Computed values

scandium gallium oxide ScGaO<sub>3</sub> in Pcca, no. 54 by r2SCAN+D3(BJ)-ATM -> static permittivity 19.8
Zn<sub>5</sub>BeSSe<sub>5</sub> in Pm, no. 6 by DFT-PBEsol -> static permittivity 9.8
yttrium scandium oxide Y<sub>3</sub>ScO<sub>6</sub> in R-3, no. 148, [11-20] axis strained uniaxially by +2% by DFT-PBEsol -> static permittivity 14.2
γ-Mg<sub>2</sub>SiO<sub>4</sub> by r2SCAN+D3(BJ) -> static permittivity 7.4; vs experimental value: Mg2SiO4 (Pnma): static permittivity = 6.4 (ceramic, at 8 GHz)
MgAl2SiO6 in R-3 by DFT (r2SCAN) -> static permittivity 9.5
ordered Sc<sub>0.25</sub>Ga<sub>0.25</sub>Al<sub>0.5</sub>N in Pmm2, no. 25, +1% equibiaxial strain in (001) by DFT-PBEsol -> static permittivity 10.5
KC<sub>2</sub>N<sub>2</sub>I in C2/m, no. 12 by DFT (r2SCAN) -> static permittivity 6.3
ordered Hf<sub>0.5</sub>Zr<sub>0.5</sub>O<sub>2</sub> in Pmn2<sub>1</sub>, no. 31, [100] axis strained uniaxially by +3% by DFT-PBEsol -> static permittivity 28.3; vs experimental value: Hf0.5Zr0.5O2 (orthorhombic Pca2_1 (ferroelectric), Pca21): static permittivity = 32 (film, 10 nm, 300 K, capacitance-electric field measurement)
ordered BaMgSe<sub>0.5</sub>S<sub>1.5</sub> in Pmm2, no. 25, under uniaxial strain of +2% in the [001] direction, other dimensions fixed by DFT (r2SCAN) -> static permittivity 13.6
lithium scandium lead oxide LiScPb<sub>2</sub>O<sub>6</sub> in R3, no. 146, [11-20] axis strained uniaxially by +0.8% by DFT-PBEsol (remark: doubtful) -> static permittivity 18.9
calcium nickel fluoride CaNiF<sub>6</sub> in R-3, no. 148, under uniaxial strain of +4.5% in the [1-100] direction, other dimensions fixed by DFT-PBEsol -> static permittivity 6.1
K<sub>4</sub>OI<sub>2</sub> in I4/mmm, no. 139 by DFT-PBEsol -> static permittivity 7.2
Al<sub>2</sub>GaBP<sub>4</sub> in Amm2, no. 38 by DFT-PBEsol (remark: doubtful) -> static permittivity 11.7
NaC<sub>2</sub>Se<sub>2</sub> in C2/m, no. 12 by DFT-PBEsol (remark: doubtful) -> static permittivity 10.7
ilmenite-type ZnGeO<sub>3</sub>, (0001)-plane biaxial strain: +2.4%, cell clamped out of plane by DFT (r2SCAN) -> static permittivity 17.4
calcium lead fluoride CaPbF<sub>6</sub> in R-3, no. 148 by DFT-PBEsol (remark: doubtful: it relaxed to a cell whose proportions differ from the given one's by over 8%) -> static permittivity 5.7